Debye temperature, by material and method

HfRh3 (Pm-3m). Calculations give 430 K with HSE06, 391 K with PBE, 454 K with HSE06+D3, 381.2 K with PET-OMAD-S (machine-learned potential), 434 K with PBE0, 420 K with LDA, 408 K with r²SCAN and 392 K with optB88-vdW. Measurements give 400 K (calorimetric, annealed 3 h at 1700 C).

graphite (C) (P63/mmc). Calculations give 1160 K with r2SCAN+rVV10. In the lab it is 413 K (graphite, compiled low-temperature limit).

TiPd2Sn (I4/mmm). Calculations give 218.7 K with PET-OMat-S (machine-learned potential), 218.4 K with PBEsol, 226.3 K with r²SCAN and 242 K with PET-MAD-S 1.6 (machine-learned potential). Experiment gives 237 K (polycrystal, calorimetric, low-temperature specific heat).

γ′-Ni3Al. Calculations give 495.6 K with HSE03, 538.5 K with r²SCAN, 533 K with HSEsol, 522.1 K with PBEsol, 501.8 K with HSE06, 502.1 K with PBE, 490 K with optB88-vdW and 363.6 K with EAM (force field). Measurements give 462 K (from elastic constants, from measured elastic moduli), 360 K (X-ray diffraction) and 391 K (calorimetric, specific heat).